Computed values

Formula; Space group; Case; Functional; Remark; Result; lab value
CaAl2S4; Cccm, No. 66; -; r2SCAN+D3(BJ)-ATM; -; me* 0.77 m_0; -
Zn7S3Te4; Imm2, No. 44; applied [001]–[100] shear of +1.5%; Stillinger-Weber (force field); without LO-TO splitting; highest-frequency Γ mode without LO–TO splitting 458 cm-1; -
Co5Ge; P2/m, No. 10; -; r2SCAN+rVV10; -; computed bandgap energy 0.00 eV; -
TiGe; P4/mmm, No. 123; -; HSE12+SOC; -; V/N 15.5 Å^3/atom; -
GeSi4; I-4m2, No. 119; under 1.5 GPa; evGW@r2SCAN; -; computed Eg (direct) 1.124 eV; -
Sr4SeTe3; Cmmm, No. 65; -; PET-OMat-S (machine-learned potential); -; "Voigt–Reuss–Hill shear modulus 21.33 GPa; E_VRH 52.90 GPa; νH 0.240; aggregate compressional wave velocity VP 3.664 km/s; polycrystalline transverse sound velocity 2.144 km/s; Debye temperature ΘD from the average sound velocity 213.7 K"; -
Sc4HfTiIn6; I4/mmm, No. 139; -; TPSS; doubtful: it includes the strain energy of another functional's geometry; formation enthalpy -0.37 eV per atom; -
Zr2Pt2GaSb; I-42d, No. 122; uniaxial [110] strain of +1.6%; TM; -; computed bandgap energy 0.92 eV; -
Pb3CdSn2S6; C2/m; -; PBEsol+U; -; computed bandgap energy 0.20 eV; -
FeCu2Sn4; I4/mmm; -; PET-OMat-S (machine-learned potential); -; wavenumber of the lowest-lying optical phonon at the Brillouin zone centre (negative if imaginary) -62.91 cm-1; -
BeNbOsGa; F-43m; -; DFT-PBEsol; -; computed bandgap energy 0.20 eV; -
ZrTi2RuN4; R3m; -; PET-OMAD-S (machine-learned potential); -; wavenumber of the lowest-lying optical phonon at the Brillouin zone centre (negative if imaginary) 76.35 cm-1; -
K4BeAs2; R-3m, No. 166; -; DFT (r2SCAN); -; V/N 34.3 Å^3/atom; volume 34.33 Å³/atom (diffraction)
MgO; P42/mnm, No. 136; uniaxial [110] strain of -0.5%; DFT (r2SCAN); -; "lattice parameter along the a axis 5.476 angstrom; length of lattice vector c 3.270 angstrom; calculated density 2.730 g cm⁻³; mean nearest-neighbour distance 1.947 angstrom; smallest first-neighbour distance of magnesium 1.946 angstrom; distance from Mg to its farthest first-shell neighbor 1.990 angstrom"; unstrained MgO (rock salt, Fm-3m): density 3.579 g/cm³ (293 K, bulk density)
Ag2HgSiOTe3; Cm, No. 8; -; MACE-MPA-0 (machine-learned potential); -; "Voigt–Reuss–Hill shear modulus 10.00 GPa; E_VRH 26.95 GPa; νH 0.347; aggregate compressional wave velocity VP 2.691 km/s; polycrystalline transverse sound velocity 1.304 km/s; Debye temperature ΘD from the average sound velocity 140.8 K"; -
SrRuIrSi2; I-4m2, No. 119; -; DFT-PBEsol; -; "density of states within about 0.2 eV of the Fermi energy 0.450 states/eV per atom; Voigt–Reuss–Hill shear modulus 80.93 GPa; E_VRH 195.4 GPa; C11 251.3 GPa; C12 97.50 GPa; C13 58.83 GPa"; -